First-principles data

At the evGW0@r2SCAN level, InAlTe3 (space group Cmc21, orthorhombic) shows a calculated band gap of 1.27 eV.
At the PET-OMAD-S (machine-learned potential) level, Ca3PBrCl2 (space group P4/mmm) shows a shear modulus (Hill average) of 29.16 GPa, a Young's modulus (Hill average) of 71.61 GPa, a highest zone-centre vibration of the computed cell of 282.0 cm⁻¹, an energy of mixing from Ca3PBr3 and Ca3PCl3 in the Pm-3m structure of 4.313 meV/atom, a Poisson's ratio (Hill average) of 0.228 and a longitudinal speed of sound in a polycrystal of 5.500 km/s.
At the r2SCAN+rVV10 level, a 2D slab of GeSb2SeTe3 (space group Pm, monoclinic) (1 layer) (remark: doubtful) shows an ionization energy of 5.45 eV.
At the r2SCAN level, the (100) surface of HfZr2Cr2N5 (space group C2/m) (10.4 Å film) (remark: doubtful) shows a surface energy of 1.67 J/m².
At the SevenNet-0 (machine-learned potential) level, Mo3Co (space group Pm-3n, cubic) shows a shear modulus (Hill average) of 68.97 GPa, a Young's modulus (Hill average) of 190.8 GPa, an elastic constant C11 of 430.2 GPa, an elastic constant C12 of 193.6 GPa, an elastic constant C44 of 47.30 GPa and a highest zone-centre vibration of the computed cell of 274.0 cm⁻¹.
At the SOGGA level, a 2D slab of MnS6F2 (space group C2/m, monoclinic) (2 layers) (remark: not the ground state) shows a calculated band gap of 0.95 eV.
According to r2SCAN, Sc3RhGaAl2Sn2 (space group Amm2, orthorhombic) has a density of states within about 0.4 eV of the Fermi level of 0.354 states/eV per atom, a shear modulus (Hill average) of 58.98 GPa, a Young's modulus (Hill average) of 145.8 GPa, a Poisson's ratio (Hill average) of 0.236, a longitudinal speed of sound in a polycrystal of 5.475 km/s and a transverse speed of sound in a polycrystal of 3.219 km/s.
At the r2SCAN level, In4GeS3 (100) (space group I4/mmm, tetragonal) (5.6 Å film) shows a mean distance to the nearest neighbour of 2.728 Å, a distance between the film's outermost nuclei of 4.014 Å and a shortest distance between two atoms of 2.693 Å.
At the PBEsol level, Hf2Ti2N (space group Cmmm, orthorhombic) (remark: doubtful: it relaxed to a cell whose proportions differ from the given one's by over 8%) shows a density of states within about 0.4 eV of the Fermi level of 0.894 states/eV per atom, a highest zone-centre vibration of the computed cell of 547.2 cm⁻¹ and an energy of mixing from Ti4N and Hf4N in the Cmmm structure of 21.59 meV/atom.
According to HSE06, P replacing As (P_As) (site 3 of 5) in ordered In0.5Al0.5As0.625Sb0.375 (space group Cm, monoclinic) (1 in 10) has a calculated widest gap near the Fermi level of 0.779 eV and a calculated gap between filled and empty levels of 0.779 eV.
At the PBEsol level, Hf4ZnGaN2 (space group P-6m2, hexagonal) shows a density of states within about 0.4 eV of the Fermi level of 0.316 states/eV per atom.
At the PBEsol level, ScAgF4 (space group P21/c) shows a transverse speed of sound in a polycrystal of 1.903 km/s and an elastic Debye temperature of 259.3 K.
At the HSEsol level, MoSSe (space group Pmma, orthorhombic) shows a calculated band gap of 1.39 eV. In the lab, MoSSe (Janus 1H monolayer, P3m1) shows an optical gap of 1.75 eV (monolayer, 77 K, photoluminescence).
At the HSE06 level, Au replacing Pt (Au_Pt) in BaPtN (space group P42/mmc, tetragonal) (1 in 8) shows a density of states within about 0.4 eV of the Fermi level of 0.273 states/eV per atom.
According to r2SCAN, Ti3Zn2Ga (100) (space group Cmmm, orthorhombic) (7.9 Å film) has a density of states within about 0.2 eV of the Fermi level of 1.083 states/eV per atom.
At the r2SCAN level, a neutral Mg-on-Ag antisite defect (Mg_Ag) in Mg3Y3Ag2Zn (space group P31m, trigonal) (27-atom cell) shows a density of states within about 0.4 eV of the Fermi level of 0.716 states/eV per atom.
At the r2SCAN+D4 level, InAl2As3 (010) (space group Cc, monoclinic) (6.2 Å film) shows an ionization energy of 5.42 eV.
At the PBEsol level, La2AsBi (space group R-3m, rhombohedral) shows an elastic Debye temperature of 222.7 K.
According to PBEsol, NiAu4Ag (space group P4/mmm, tetragonal) (remark: without LO-TO splitting) has a highest zone-center phonon of 220 cm⁻¹.
At the mBEEF level, the (11-20) surface of KAgF6 (space group R-3m) (3.8 Å film) shows an electron affinity of 7.89 eV.
At the PET-MAD-S 1.6 (machine-learned potential) level, K2N2F (space group C2/m, monoclinic) shows a lowest optical phonon at the zone centre (negative if imaginary) of 115.2 cm⁻¹.
At the HSE03 level, the (10-10) surface of CoGa2Al6 (space group P-62m) (17.8 Å film) shows a work function of 4.28 eV.
According to r2SCAN, Zn replacing Ga (Zn_Ga) (4-fold site) in Sr2Pt4Ga3Si (space group C222, orthorhombic) (1 in 9) has a density of states within about 0.4 eV of the Fermi level of 0.409 states/eV per atom.
According to PET-MAD-S 1.6 (machine-learned potential), Ag3Cd2HgP3S12 (space group C2, monoclinic) has a bulk modulus of 33 GPa.